DFT results

SnZrHf2Se8 in C2/m, No. 12; r²SCAN+rVV10; Sn-site bond length averaged over the 6 nearest neighbours: 2.717 angstrom
AuW in Cmme, No. 67; DFT (r2SCAN); atomic volume: 16.6 Å³ per atom
GaPdHf4 in I422, No. 97; hybrid DFT (HSE06); atomic volume: 19.8 Å³ per atom
Al2Mg2Te4Se in P-3m1, No. 164, ε_[1-100] = +0.5%, uniaxial; PET-OMAD-S+D3(BJ) (machine-learned potential); lowest optical-branch frequency at the BZ center (negative for an imaginary mode): 30.81 cm-1
Rb2SiCl6 in Fm-3m, No. 225; PET-OMat-S (machine-learned potential); formation energy per atom: -1.71 eV atom⁻¹
MoHf3N4 in I4/mmm, No. 139; PET-OMAD-S (machine-learned potential); Voigt–Reuss–Hill shear modulus: 126.8 GPa; E_VRH: 325.4 GPa; elastic stiffness coefficient c11: 545.5 GPa; elastic stiffness coefficient c12: 103.2 GPa; elastic stiffness coefficient c13: 83.57 GPa; elastic stiffness coefficient c33: 614.3 GPa
NbO-type tungsten mononitride; DFT (PBEsol); N(E) within ~0.2 eV of E_F: 0.288 states/eV per atom; directionally averaged bare plasma frequency: 5.608 eV; direction-averaged resistivity scaling figure of merit (ρ_0λ): 10.97 10⁻¹⁶ Ω m²
SiC (carborundum) in P4_2/mnm, No. 136, ε_[100] = -2%, uniaxial; vdW-DF3-opt1; atomic volume: 10.7 Å³ per atom [observed: unstrained SiC (R3m): volume = 10.35 Å³/atom (diffraction)]
Zn3Mg2S4Te in R3m, No. 160, biaxially strained by -0.75% in the (0001) plane; hybrid DFT (HSE06); strain perpendicular to the (0001) plane: 0.462 %
AlAgMg2Se4 in I-42m, No. 121, biaxially strained by +0.8% in the (001) plane; DFT (r2SCAN); strain perpendicular to the (001) plane: -1.197 %
BaPdF6 in Fm-3m; DFT (r2SCAN); formation energy per atom: -2.52 eV atom⁻¹
Nb2Li2Se3Te in P3m1, No. 156; MS2; atomic volume: 19.1 Å³ per atom
Al3Co2 in I4/mmm, No. 139; DFT (PBEsol); formation energy per atom: -0.49 eV atom⁻¹
theta-aluminium oxide in C2/m, No. 12, ε_[100] = +2.4%, uniaxial; rigid-ion Morse (force field); strain energy E_s: 2.360 meV per atom; σ_uniaxial (tensile > 0): 3.659 GPa
IrAgK2H6 in P-3m1, No. 164; hybrid DFT (HSE06) (remark: without LO-TO splitting); highest Γ-point phonon frequency: 2015 cm-1
NaHS (sodium bisulfide) in I4/m, No. 87, biaxially strained by +2.4% in the (001) plane; evGW0@r²SCAN; theoretical bandgap: 5.35 eV
Mo2RhCo in Pmmm, +3.6% uniaxial strain along [001], other dimensions held; DFT (PBEsol); lowest optical-branch frequency at the BZ center (negative for an imaginary mode): 129.9 cm-1
Zn5S3SeTe in R3m, No. 160; hybrid DFT (HSE06); atomic volume: 22.3 Å³ per atom
HfMgN2 in Pnma, No. 62; DFT (PBEsol); lowest optical-branch frequency at the BZ center (negative for an imaginary mode): 80.02 cm-1; mean κ_lat (T = 300 K): 24.20 W/(m K); average κ_L at room temperature (isotopically pure): 24.59 W/(m K)
MnLiCsTe2 in I-4m2, No. 119; PBEsol+DMFT (remark: not the ground state); theoretical bandgap: 2.73 eV
CaS2 (calcium disulphide) in I4/mcm, No. 140; DFT (r2SCAN) (remark: without LO-TO splitting); highest Γ-point phonon frequency: 494 cm-1
SrCa2O3 in P-3m1, No. 164; rigid-ion Morse (force field); elastic stiffness coefficient c44: 76.59 GPa; Poisson's ratio (Hill): 0.269; v_L (polycrystal): 6.605 km/s; shear sound speed (polycrystalline): 3.714 km/s; θ_D^el: 502.9 K
Cd3ZnTe3S in Cm, No. 8; DFT (PBEsol); lowest optical-branch frequency at the BZ center (negative for an imaginary mode): 40.44 cm-1
AlGaIn4P2As4 in P1, No. 1; MACE-MPA-0 (machine-learned potential); atomic volume: 26.5 Å³ per atom